V2O5 (vanadium(V) oxide) (space group I4/mmm, #139)
functional: DFT-LDA
volume: 14.9 Å3/atom
lab value: V2O5 (Pmmn): volume = 12.65 Å³/atom (diffraction)

CuGaSeTe (space group I212121, #24)
functional: DFT (PBEsol)
volume: 24.1 Å3/atom

V2TiMoO8 (space group Cmmm)
functional: SevenNet-0 (machine-learned potential)
volume: 10.8 Å3/atom

cubic LaAlO3 (space group Pm-3m)
functional: DFT (PBEsol)
volume: 10.7 Å3/atom
lab value: volume = 11.08 Å³/atom (diffraction)

VHfTaC3 (space group P3m1, #156), under biaxial strain of +0.5% in the (0001) plane
functional: PET-OMAD-S (machine-learned potential)
volume: 10.7 Å3/atom

NaLuSe2 (space group R-3m)
functional: r2SCAN meta-GGA
volume: 24.5 Å3/atom

Ti6CN5 (space group P2/m, #10)
functional: CHGNet 0.3.0 (machine-learned potential)
volume: 9.7 Å3/atom

ordered Sb2S1.5Se1.5 (space group P21/m, #11)
functional: PET-MAD-S 1.6+D3(BJ) (machine-learned potential)
volume: 26.2 Å3/atom

ordered W0.75Mo0.25Si2 (space group C2/m, #12), uniaxial [100] strain of -2.25%
functional: PET-MAD-S 1.6 (machine-learned potential)
volume: 13.1 Å3/atom

4H hexagonal elemental silver
functional: DFT (PBEsol)
volume: 16.7 Å3/atom
lab value: volume = 18.04 Å³/atom (diffraction)

ThCr2Si2-type LaCo2P2, under biaxial strain of +3% in the (110) plane
functional: DFT (PBEsol)
volume: 16.0 Å3/atom

Rb4PCl (space group P-6m2)
functional: PET-OMat-S (machine-learned potential)
volume: 38.8 Å3/atom

Sn2GeTe3 (space group P-3m1, #164)
functional: PET-OMat-S (machine-learned potential)
volume: 30.8 Å3/atom

Mg3Cd2Zn3S8 (space group Cmm2)
functional: r2SCAN meta-GGA
volume: 22.1 Å3/atom

ordered Sc0.75Al0.25N (space group R-3m, #166)
functional: DFT (PBEsol)
volume: 10.4 Å3/atom

In2GaAlP4 (space group P3m1), P3m1 order with 30% unlike pairs
functional: GFN1-xTB (tight binding)
volume: 24.0 Å3/atom

Ti3HfCN3 (space group Amm2, #38), under biaxial strain of +2.25% in the (100) plane
functional: GFN1-xTB (tight binding)
volume: 10.0 Å3/atom

WRuIr2O8 (space group Cmmm, #65)
functional: r2SCAN meta-GGA
volume: 10.9 Å3/atom

ordered Ge0.25Si0.75C (space group Cm, #8)
functional: AM05
volume: 10.8 Å3/atom

CuZnGaSb2 (space group Pmmm, #47)
functional: DFT (PBE)
volume: 22.0 Å3/atom

Ni2AgSn (space group Fm-3m, #225)
functional: DFT-LDA
volume: 13.7 Å3/atom

Sr2AlNbO6 (space group P4/mmm), -0.8% biaxial strain in the (001) plane
functional: CHGNet 0.3.0+D3(BJ) (machine-learned potential)
volume: 12.1 Å3/atom

ZnMnTe2 (space group Cm, #8)
functional: PET-OMat-S+D3(BJ) (machine-learned potential)
volume: 29.4 Å3/atom

Al3PAs2 (space group I-4m2, #119), uniaxial [100] strain of +0.75%
functional: DFT-LDA
volume: 21.7 Å3/atom

YLuSi2O7 (space group C2, #5), uniaxial [010] strain of +1.5%
functional: DFT (PBEsol)
volume: 12.7 Å3/atom

Sc2Hf2Al3 (space group P6/mmm)
functional: PET-MAD-S 1.6 (machine-learned potential)
volume: 19.8 Å3/atom

tetragonal silver indium diselenide
functional: MACE-MPA-0 (machine-learned potential)
volume: 29.1 Å3/atom
lab value: volume = 27.00 Å³/atom (diffraction)

W2CrO9 (space group P4/mmm, #123)
functional: DFT (PBEsol)
volume: 13.2 Å3/atom

ordered Sn0.5Ge0.5Se (space group Pmc21, #26)
functional: DFT-LDA
volume: 23.7 Å3/atom

Ge5C3 (space group P-43m, #215), uniaxial [001] strain of +2%
functional: PET-OMat-S (machine-learned potential)
volume: 14.9 Å3/atom

ordered W0.25Mo0.75Se0.75Te1.25 (space group Pm, #6), under biaxial strain of -1.5% in the (001) plane
functional: PBE+D3(BJ)
volume: 22.4 Å3/atom

ordered SnS0.5Se0.5 (space group Pmn21, #31), uniaxial [001] strain of -0.5%
functional: rev-vdW-DF2
volume: 26.0 Å3/atom